Calculated properties

According to DFT-PBE, the (110) antiperovskite AuCa3N surface has a work function Φ of 2.64 eV.
At the DFT-PBEsol level, hexagonal IrOs3B4 (P-6m2) shows an atomic volume of 10.3 Å³/atom.
According to VASP (PBEsol with hybrid band edges), the 4H polytype of SiC containing 10^19.4 Al atoms/cm³ and 10^19.4 Ge atoms/cm³ as dopants after growth at 1700 °C in a 10^−1 bar hydrogen ambient with anion share 0.9 (remark: hydrogen from H2 or its compound with the anion, whichever gives it the lower chemical potential) has a log₁₀(p/cm⁻³) of 17.02, a base-10 logarithm of the compensating charge per cubic centimeter of 16.48 and a chemical-potential supersaturation of -0.146 eV.
At the r2SCAN+rVV10 level, half-Heusler NiYSb shows a ρ of 7.13 g cm⁻³, a decomposition energy (negative if stable) of -60 meV/atom and an atomization energy per atom of 5.01 eV/atom.
At the DFT-PBE level, the (001) tetragonal MgBaSi surface (P4/nmm) shows a work function Φ of 1.70 eV.
At the r2SCAN+rVV10 level, LaAgC (P21/c) (no spin) shows a ΔEf of -0.27 eV/atom.
According to DFT-r2SCAN, triclinic AlNaGe2O6 (P1) has a computed Eg^dir of 4.17 eV.
In the lab, Si2ON2 (Cmc21) shows a volume of 11.82 Å³/atom (diffraction). According to DFT-HSE06, sinoite (Si2ON2) has an atomic volume of 11.9 Å³/atom.
According to VASP (PBEsol), BP containing 10^17.4 Si atoms/cm³, grown at 1100 °C and anion richness 0 (0 = anion-poor, 1 = anion-rich) (remark: in holes, at the solubility limit) has a log10 of the doping limit per cubic centimeter of 19.66.
At the DFT-r2SCAN level, GdScCBr (R3m) shows a Wulff-averaged surface energy of 0.79 J m⁻², a fraction of the Wulff shape covered by the predominant {hkl} family of 32 %, a flatness of the Wulff polyhedron of 1.76, an elongation of the equilibrium crystal habit of 1, an equilibrium crystal shape (ECS) sphericity Ψ of 0.89 and a formation energy of a 5 nm nanoparticle of -0.992 eV/atom.
Experimentally, HgSe (F-43m) has a volume of 27.98 Å³/atom (diffraction). At the DFT-r2SCAN level, zinc-blende HgSe (F-43m) shows an atomic volume of 29.6 Å³/atom.
At the DFT-r2SCAN level, the (0001) surface of Pb7Bi2Te10 (R-3m) shows a surface energy σ of 0.05 J m⁻².
According to VASP (PBEsol), AlSb containing 10^20.7 Zn atoms/cm³, grown at 900 °C and anion richness 0.6 (0 = anion-poor, 1 = anion-rich) (remark: in holes, at the solubility limit) has a log10 of the doping limit per cubic centimeter of 20.59.
According to DFT-r2SCAN, hexagonal Na2O2 (P6_3/mmc) has a magnetic moment of 0.00 μ_B/atom.
According to our DFT code (PBEsol), In2O3: In2O3 with 1 Al, 1 N and 2 H added, and 1 In removed, in charge state −1, structure 356cd3 has an energy change from the start of -4.39 eV.
At the DFT-r2SCAN level, cubic Ni9La7 (Pm-3m) shows a ρ of 7.74 g cm⁻³, a decomposition energy (negative if stable) of 157 meV/atom, an atomization energy per atom of 4.45 eV/atom and a Fermi-level density of states of 0.98 per eV per atom.